Computed values

Formula & Space group & Case & Functional & Calculated lowest direct bandgap [eV] & expt. \\
\hline
half-Heusler ZrNiSn & F-43m, cubic & - & HSEsol & 1.21 & smallest direct gap 1.0 eV (half-Heusler, single crystal, optical reflectivity with Kramers-Kronig analysis) \\
Ir2S3 & Pbcn, orthorhombic & - & rVV10 & 0.72 & - \\
LiEuPSe4 & Ama2, orthorhombic & - & r2SCAN0 & 2.78 & band gap 2.0 eV \\
beta-Ga2Se3 & - & on the r2SCAN structure & HISS & 2.49 & band gap 1.98 eV (β, 300 K, electrical) \\
K3Ta2AsSe11 & Cc & on the r2SCAN+rVV10 structure & HISS & 2.32 & - \\
Ba2V2Te2O11 & P2_1/m, monoclinic & - & HSE06, corrected for spin-orbit coupling & 4.70 & - \\
antifluorite K2S & - & on the r2SCAN+rVV10 structure & HSE06 with spin-orbit coupling & 3.55 & - \\
cotunnite-type PbBr2 & Pnma & on the r2SCAN+rVV10 structure & G0W0 from r2SCAN & 4.82 & band gap 4.1 eV (8 K, two-photon excitation spectroscopy) \\
K2ReH9 & P-62m, hexagonal & on the r2SCAN structure & G0W0 from r2SCAN & 8.04 & - \\
MnSO4 & Cmcm & - & B3LYP & 5.84 & - \\
scheelite SrWO4 & I4_1/a, tetragonal & - & B3LYP & 6.36 & - \\
monoclinic CuF2 & - & - & GGA-PBEsol & 0.73 & - \\